Computed values

With LDA, we obtain for Ge6 Pb1 Sn1 (P3m1) (biaxially strained by +2.25% in the (0001) plane, cell otherwise fixed) a DOS within ~0.2 eV of EF of 0.117 states/eV per atom and an avg. in-plane stress (+ = tension) of 2.869 GPa.
With GW (G₀W₀@PBE), we obtain for Pt1 Si1 Zr1 (F-43m) (keeping the TiPtSi lattice) a calculated bandgap energy of 1.99 eV.
With r2SCAN, we obtain for C3 Ge1 Ta4 (P-43m) a cell volume per atom of 16.1 Å³/atom.
In the lab, Sn (I41/amd) shows a volume of 27.06 Å³/atom (298 K, diffraction). Calculations on hcp Sn (P63/mmc) with r2SCAN yield a cell volume per atom of 27.0 Å³/atom.
With SevenNet-0 (machine-learned potential), we obtain for Hf1 O6 Pb2 Zr1 (P4/mmm) (remark: without LO-TO splitting) a highest Γ-point phonon frequency of 737 cm-1.
Calculations on Ge1 In1 O7 Sc1 Si1 (P1) (biaxially strained by -2.4% in the (001) plane) with SevenNet-0 (machine-learned potential) yield a cell volume per atom of 12.4 Å³/atom.
Experiment gives B1 N1 (hexagonal (layered), P63/mmc) a smallest direct gap of 6.42 eV (film, 300 K, photocurrent excitation spectroscopy). Calculations on B1 N1 (F-43m) (at 6 GPa) with GW (G₀W₀@PBE) (remark: doubtful: the pseudopotential, basis or grid may have caused an error) yield a calculated lowest direct bandgap of 10.95 eV.
Calculations on In2Al3As4Sb (R3m) with PBEsol yield a calculated lowest direct bandgap of 0.285 eV.
When Co0.5Mn0.5B (alloy, Pnma) is measured, the saturation moment per atom is 0.4245 μB (VSM). With WC, we obtain for B2 Co1 Mn1 (Pmn2₁) a magnetic moment of 0.49 Bohr magnetons per atom.
Calculations on C4 Sn1 (R3m) with LDA (remark: doubtful: it includes the strain energy of another functional's geometry) yield a ΔHf of 1.41 eV/atom.
Calculations on Mo1 Nb1 (Pm-3m) (keeping the WMo lattice) with MS2 yield a DOS within ~0.2 eV of EF of 0.540 states/eV per atom and an average vF of 9.093 10⁵ m/s.
Calculations on O6 Pb2 Sn1 Ti1 (R3m) with LDA yield a calculated lowest direct bandgap of 2.538 eV.
In experiments on Sb (Pm-3m), a = 3.16 Å (diffraction). In experiments on Sb (alpha (grey), rhombohedral, R-3m), the density is 6.68 g/cm³ (298 K). With PBEsol, we obtain for Sb (Pm-3m) an a of 3.054 Å, a ρ_calc of 7.098 g/cm³ and an avg. NN distance rNN of 3.054 Å.
Experimentally, In1 Lu1 Pd1 (P-62m) has a = 7.62, c = 3.692 Å (room-temperature powder XRD). Calculations on In1 Lu1 Pd1 (P-62m) with r2SCAN yield an a of 7.627 Å, a c lattice constant of 3.713 Å, a ρ_calc of 10.55 g/cm³, an avg. NN distance rNN of 2.837 Å, a smallest first-neighbour distance of indium of 2.733 Å and a d_max from In to its first coordination shell of 2.848 Å.
In the lab, Co (P63/mmc) at ambient pressure shows an ordered moment of 1.72 μB (for Co, 0 K, neutron diffraction). With r2SCAN, we obtain for hcp Co (P63/mmc) (at 6 GPa) a DOS within ~0.2 eV of EF of 0.759 states/eV per atom, an average vF of 3.678 10⁵ m/s, an electron spin polarization in an energy window around EF of -68.34 % and a maximum local spin moment of 1.754 Bohr magnetons.
With PET-OMat-S+D3(BJ) (machine-learned potential), we obtain for ordered SnS₀.₇₅Se₁.₂₅ (Cm) (Cm ordering, 33% unlike pairs) a relative energy vs. the Cm ordering with 46% heteroatomic pairs of 3.753 meV atom⁻¹.
Calculations on O6 Pb2 Sc1 Ta1 (Amm2) (biaxially strained by +2% in the (001) plane) with PET-OMat-S (machine-learned potential) yield a cell volume per atom of 14.6 Å³/atom.
Calculations on Ga (Cmce) with WC (remark: doubtful) yield an average vF of 7.304 10⁵ m/s.
With LDA, we obtain for Mo1 N2 Zr1 (P-3m1) (biaxially strained by +2% in the (11-20) plane) (remark: doubtful) an average vF of 3.370 10⁵ m/s.
As measured, NaBr (Fm-3m) has a volume of 26.64 Å³/atom (diffraction). With PW91, we obtain for rock salt NaBr a cell volume per atom of 27.7 Å³/atom.
Calculations on Cd1 Mg1 O4 Zn2 (R3m) with PBE yield a cell volume per atom of 13.4 Å³/atom.
With PBE, we obtain for ordered Sn₀.₇₅Si₀.₂₅ (P-4m2) (biaxially strained by -4.5% in the (100) plane, cell otherwise fixed) an avg. NN distance rNN of 2.631 Å, a smallest first-neighbour distance of tin of 2.582 Å and a d_max from Sn to its first coordination shell of 2.759 Å.
Experiment gives Hf1 N1 (Fm-3m) a volume of 11.53 Å³/atom (diffraction). Calculations on Hf1 N1 (P6₃/mmc) with PBE yield a cell volume per atom of 11.6 Å³/atom.
Calculations on Br3 Cs2 I3 Pb2 (Pmmm) with PBE yield a directional harmonic mean hole mass ⟨1/mh*⟩⁻¹ of 0.121 mₑ.
With PET-MAD-S 1.6 (machine-learned potential), we obtain for C6 Hf1 Nb1 Ti4 (P3m1) a VRH shear modulus G of 179.5 GPa, a Hill Young's modulus EH of 433.0 GPa, an elastic modulus C11 of 484.8 GPa, an elastic modulus C12 of 124.4 GPa, an elastic modulus C13 of 134.5 GPa and an elastic modulus C33 of 453.8 GPa.
With r2SCAN, we obtain for Au3 Cu1 Sn4 (P2/m) (biaxially strained by -1.6% in the (010) plane) an a of 5.370 Å, a unit cell dimension b of 4.403 Å, a c lattice constant of 7.320 Å, a ρ_calc of 10.84 g/cm³, an avg. NN distance rNN of 2.720 Å and a smallest first-neighbour distance of tin of 2.753 Å.
Calculations on marcasite FeS₂ (Pnnm) (uniaxially strained by +1.6% along [001]) with LDA yield a d_max from Fe to its first coordination shell of 2.210 Å and an average transverse strain of -0.369 %.
With PBE, we obtain for Cr1 O3 V1 (R3c) (applied [1-100]–[11-20] shear of +4.5%) an avg. NN distance rNN of 1.959 Å, a smallest first-neighbour distance of chromium of 1.960 Å and a d_max from Cr to its first coordination shell of 2.049 Å.
Measurements on unstrained BeO (P63mc) find an electronic permittivity of 3 (optical dielectric constant). With PBE, we obtain for wurtzite BeO (P63mc) (-1.5% uniaxial strain along [0001]) an average ε∞ of 3.092.
With MACE-MPA-0 (machine-learned potential), we obtain for GeSiO4 (P21/c) a ΔHf of -2.27 eV/atom.
Calculations on Mg2H2SiO5 (Imm2) with MACE-MPA-0 (machine-learned potential) yield a bulk modulus B0 of 69 GPa.
With PBEsol, we obtain for Ge2 Hf1 O8 Zr1 (I-4m2) (keeping the HfZrSi₂O₈ lattice) a calculated bandgap energy of 4.98 eV.